Computed values

Al11O15N (P1)
functional: HSE06
theoretical band gap: 6.00 eV

Bi4O4Se3 (Amm2)
functional: HSEsol
theoretical band gap: 1.20 eV

triclinic Ag16Cu8O32OsP7 (P1)
functional: HSE06
theoretical band gap: 1.28 eV

orthorhombic InNOZn (Pca21)
functional: HSE06 with spin-orbit coupling
theoretical band gap: 1.36 eV

trigonal MoO36Zn35 (P3m1)
functional: r2SCAN
theoretical band gap: 0.00 eV

chalcopyrite CuAlSe2 (I-42d)
functional: DD-r²SCANH with spin-orbit coupling
theoretical band gap: 2.55 eV
lab value: band gap = 2.7 eV

InAsSe (C2/m)
functional: optB86b-vdW
theoretical band gap: 0.00 eV

cristobalite-type BAsO4 (I-4)
functional: DD-RSH-CAM with spin-orbit coupling
theoretical band gap: 9.47 eV

triclinic O36TiY17Zr6 (P1)
functional: r²SCANh
theoretical band gap: 1.42 eV

triclinic As2S4Sr (P1)
functional: r2SCAN
theoretical band gap: 1.62 eV

orthorhombic AgO13P4Ta (P212121)
functional: HSE06
theoretical band gap: 3.69 eV

hexagonal NW2 (P63/mmc)
functional: HSE06
theoretical band gap: 0.00 eV

alpha-O4SZn
functional: r2SCAN
theoretical band gap: 4.84 eV

trigonal Ni2O9V4 (P-3c1)
functional: HSE06
theoretical band gap: 1.37 eV

monoclinic CuTe2Y (P2/m)
functional: HSE06
theoretical band gap: 0.78 eV
lab value: CuTe2Y (low-temperature trigonal, P-3m1): band gap = 0.6 eV (ceramic)

Zn2SiSe4 (I-42m)
functional: HSE06
theoretical band gap: 3.12 eV